DFT results

With PW91, we obtain for Ru5Cu2Al3 [P2/m] (under 15 GPa) a V/N of 12.6 Å^3/atom.

With DFT-PBE, we obtain for Ba2Mn2OSe2F2 [I4/mmm] (spins alternating (101) planes) a V/N of 20.3 Å^3/atom.

With DFT (LDA), we obtain for cubic perovskite BaTiO3 (under biaxial strain of +0.8% in the (001) plane) a V/N of 12.4 Å^3/atom. Experiment gives unstrained BaTiO3 (Pm-3m) a volume of 12.86 Å³/atom (diffraction).

With PW91, we obtain for PbBi2Te4 [I-4m2] a V/N of 37.2 Å^3/atom.

Calculations on Ga4TeSeS2 [P3m1] (+2% [1-100] uniaxial strain) with PBE+D3(BJ) yield a V/N of 24.5 Å^3/atom.

Calculations on LuYZrTa [Pmm2] (under 2 GPa) with SevenNet-l3i5 (machine-learned potential) yield a V/N of 24.2 Å^3/atom.

Calculations on Ti2Ni [Fd-3m] (-2.4% [001] uniaxial strain) with MEAM (force field) yield a V/N of 14.9 Å^3/atom. In experiments on unstrained Ti2Ni (Fd-3m), the volume is 14.94 Å³/atom (diffraction).

With DFT-PBE, we obtain for PtNiCu2 [C2/m] (at 4.5 GPa) a V/N of 12.4 Å^3/atom.

Calculations on MnFe3 [P2/m] with DFT-PBE yield a V/N of 11.3 Å^3/atom.

Calculations on WC-type NbN (under 3 GPa) with DFT-PBEsol yield a V/N of 10.5 Å^3/atom. Experimentally, NbN (P-6m2) at ambient pressure has a volume of 10.44 Å³/atom (diffraction).

With SevenNet-l3i5 (machine-learned potential), we obtain for HgS [P63mc] (-2% [11-20] uniaxial strain) a V/N of 26.9 Å^3/atom. As measured, unstrained HgS (F-43m) has a volume of 25.05 Å³/atom (diffraction).

With PBE+U, we obtain for Ni7SnO12 [R-3] a V/N of 9.6 Å^3/atom.

Calculations on Ag5CuSn2 [Pmm2] (-0.5% [010] uniaxial strain) with DFT-PBE yield a V/N of 18.7 Å^3/atom.

Calculations on FeCoNi [Amm2] (-3% biaxial strain in the (001) plane) with DFT-PBEsol yield a V/N of 10.3 Å^3/atom.

Calculations on PbHfO2S [P4/mmm] (under 6 GPa) with DFT-PBE yield a V/N of 16.8 Å^3/atom.

With PBE+D3, we obtain for Sn2Ge5Si [Ama2] a V/N of 26.6 Å^3/atom.

Calculations on ordered GaP0.5As0.5 [Pm] with GFN1-xTB (tight binding) yield a V/N of 23.2 Å^3/atom.

With DFT-PBEsol, we obtain for ordered Cd0.6Zn0.4O [R-3m] a V/N of 11.6 Å^3/atom.

Calculations on fluorite-type NiSi2 (under biaxial strain of +3% in the (111) plane) with DFT-r2SCAN yield a V/N of 13.5 Å^3/atom. Experimentally, unstrained NiSi2 (Fm-3m) has a volume of 13.17 Å³/atom (diffraction).

With DFT-PBE, we obtain for příbramite (CuSbSe2) [Pnma] (under biaxial strain of -3% in the (010) plane) a V/N of 23.7 Å^3/atom.

Calculations on In3GaSe3S [P3m1] (under biaxial strain of +2% in the (0001) plane) with MACE-MPA-0+D3(BJ) (machine-learned potential) yield a V/N of 29.0 Å^3/atom.

Calculations on LaScNiO4 [I4mm] with DFT-PBEsol yield a V/N of 11.6 Å^3/atom.

With MACE-MPA-0 (machine-learned potential), we obtain for Bi2RuAlO6 [I4/m] a V/N of 11.8 Å^3/atom.

With PET-OMat-S (machine-learned potential), we obtain for Li4Mn4PAs3 [P4mm] a V/N of 14.6 Å^3/atom.

Calculations on AlB3N2P2 [P-6m2] with rev-vdW-DF2 yield a V/N of 13.5 Å^3/atom.

With DFT-PBE, we obtain for CsTlSnF6 [P3m1] a V/N of 21.0 Å^3/atom.

With PET-MAD-S 1.6 (machine-learned potential), we obtain for V4C3Si [P63/mmc] a V/N of 10.1 Å^3/atom.

With Stillinger-Weber (force field), we obtain for Cd5SSe2Te2 [R3m] (+0.5% [0001] uniaxial strain) a V/N of 29.5 Å^3/atom.

Calculations on ordered Ta1.5Nb0.5O5 [Cm] (under biaxial strain of -1.5% in the (100) plane) with DFT-PBEsol yield a V/N of 13.6 Å^3/atom.

Calculations on Pb2TiNbO6 [P4/mmm] with DFT-PBEsol yield a V/N of 12.6 Å^3/atom.

Calculations on Pb2OFCl [Cmme] (+2.4% biaxial strain in the (001) plane) with DFT-PBE yield a V/N of 22.9 Å^3/atom. Experimentally, unstrained Pb2OFCl (Cmme) has a volume of 20.61 Å³/atom (diffraction).

With PET-OMat-S (machine-learned potential), we obtain for CuAl3 [P4/mmm] a V/N of 14.9 Å^3/atom.